wurtzite CdSe (P6₃mc, no. 186), +2% biaxial strain in the (10-10) plane
functional: HSE06
computed band gap: 1.41 eV
experiment: unstrained CdSe (P63mc): band gap = 1.7 eV (300 K)

Si3Ge2Sn (I-4m2), -3.6% uniaxial strain along [001]
functional: HSE06
computed band gap: 0.57 eV

W2Mo (Cmmm)
functional: r2SCAN+D3(BJ)
computed band gap: 0.00 eV

WCuAl2 (P4/mmm)
functional: LAK
computed band gap: 0.00 eV

trigonal As₃Ga₄P (P3m1, no. 156)
functional: HISS
computed band gap: 1.80 eV
experiment: As3Ga4P (alloy, F-43m): band gap = 1.72 eV (film, photoluminescence)

orthorhombic Ge₅Pb₃ (Amm2, no. 38)
functional: HSE06
computed band gap: 0.00 eV

rhombohedral Cr₂Mo₆Sc₃Zr (R3m, no. 160)
functional: LDA
computed band gap: 0.00 eV

tetragonal Fe₂Pd₃Zn (P4/mmm, no. 123)
functional: v2-sregTM
computed band gap: 0.00 eV

rhombohedral B₆Nb₂W (R3̄m, no. 166)
functional: OFR2
computed band gap: 0.00 eV

Ti2Ta (Cmcm), on the lattice of Ti2V
functional: HSEsol+SOC
computed band gap: 0.00 eV

Y2Sc2Se3S (Pm)
functional: mBEEF
computed band gap: 0.00 eV

orthorhombic Be₄O₃Te (Amm2, no. 38)
functional: mBJ
computed band gap: 0.56 eV

tetragonal BKO₂ (I4̄2d, no. 122)
functional: DD-r2SCANH
computed band gap: 10.39 eV

orthorhombic H₄KPo₄Rb₃ (Imm2, no. 44)
functional: HISS
remark: doubtful
computed band gap: 0.65 eV

orthorhombic SeSnTeZn (Pmn2₁, no. 31)
functional: HSE06
computed band gap: 1.35 eV

tetragonal GeNi₂Pd (P4/mmm, no. 123)
functional: r2SCAN
computed band gap: 0.00 eV